First-principles data

hybrid DFT (HSE06) run on 2H-indium(III) arsenide finished: calculated smallest direct gap = 0.191 eV; vs lab value: InAs (wurtzite, P63mc): band gap 0.44 eV (nanostructure, 300 K, polarized photocurrent spectroscopy)
MS2 run on CuAu-type InGaP2, (001) in-plane biaxial strain of +3% finished: calculated smallest direct gap = 0.965 eV; vs lab value: unstrained Ga0.5In0.5P (alloy, F-43m): band gap 1.9 eV (298 K, direct, random alloy (disordered Ga/In))
GLLB-SC run on boron nitride (BN) (P-6m2, #187), +3% strain along [11-20], no Poisson relaxation finished: calculated smallest direct gap = 7.380 eV; vs lab value: BN (hexagonal (layered), P63/mmc): smallest direct gap 6.42 eV (film, 300 K, photocurrent excitation spectroscopy)
HSE06@PBE run on ZrPtS4, two-dimensional crystal, uniaxial strain of +1% in the sheet plane, transverse to the shortest primitive vector finished: calculated smallest direct gap = 2.005 eV
DFT (r2SCAN) run on ZnO (F-43m), +1.5% biaxial strain in the (111) plane finished: calculated smallest direct gap = 1.080 eV; vs lab value: unstrained ZnO (zinc blende, F-43m): band gap 3.27 eV
HSEsol run on YSc2N3 (Immm, #71) finished: calculated smallest direct gap = 1.451 eV
PBE0@PBE run on chalcopyrite ZnSnP2 (I-42d) finished: calculated smallest direct gap = 2.308 eV; vs lab value: band gap 1.62 eV
HSEsol run on Sn4S5Se3 (Cm, #8) finished: calculated smallest direct gap = 1.306 eV; vs lab value: SnS1.25Se0.75 (alloy, P-3m1): optical gap 1.71 eV (300 K, piezoreflectance)
HSE06@PBE run on CdSnSiGeO7 (P1) finished: calculated smallest direct gap = 4.363 eV
hybrid DFT (HSE06) run on SiGe (Pm, #6) finished: calculated smallest direct gap = 1.221 eV
r2SCANh run on sodium hexafluoroantimonate(V) (NaSbF6) (Fm-3m, #225) finished: calculated smallest direct gap = 6.955 eV
HSE03 run on potassium tetrafluoroindate (KInF4) (I-4m2, #119) finished: calculated smallest direct gap = 5.911 eV